According to PBE, Zn4GeSi3As8 (P-4, no. 81) has a volume of 23 Å³/atom.
At the PBEsol level, PtAgCuAl (Pmmm, no. 47) (-1.6% uniaxial strain parallel to [010]) shows a volume of 14 Å³/atom.
According to PET-MAD-S 1.6+D3(BJ) (machine-learned potential), InGaPAs (Pmm2, no. 25) (biaxially strained by +1% in the (100) plane) has a volume of 24 Å³/atom.
According to Stillinger-Weber (force field), Hg5Zn3S7Se (P3m1, no. 156) (biaxially strained by -1.5% in the (11-20) plane) has a volume of 23 Å³/atom.
According to RPBE, fluorite-type NiSi2 (-3% uniaxial strain parallel to [001]) has a volume of 14 Å³/atom. When unstrained NiSi2 (Fm-3m) is measured, the volume is 13.17 Å³/atom (diffraction).
At the PBE level, NiCoCu2In2 (P-6m2) shows a volume of 15 Å³/atom.
According to MACE-MPA-0+D3(BJ) (machine-learned potential), Zn2SSe (P-4m2) (P-4m2 order with 67% unlike pairs) has a volume of 21 Å³/atom.
According to SevenNet-0 (machine-learned potential), KScRu2O6 (Amm2, no. 38) has a volume of 13 Å³/atom.
At the GFN1-xTB (tight binding) level, delta-TiN (+3% uniaxial strain parallel to [001]) shows a volume of 9 Å³/atom. Experimentally, unstrained TiN (Fm-3m) has a volume of 9.51 Å³/atom (diffraction).
According to LDA, wurtzite InAs (biaxially strained by +1% in the (11-20) plane) has a volume of 28 Å³/atom. When unstrained InAs (F-43m) is measured, the volume is 27.79 Å³/atom (diffraction).
According to PET-OMAD-S (machine-learned potential), zincblende GaN (F-43m, no. 216) has a volume of 11 Å³/atom. As measured, GaN (P63mc) has a volume of 11.52 Å³/atom (diffraction).
According to PBE, Au2Br3 (R-3c) has a volume of 27 Å³/atom.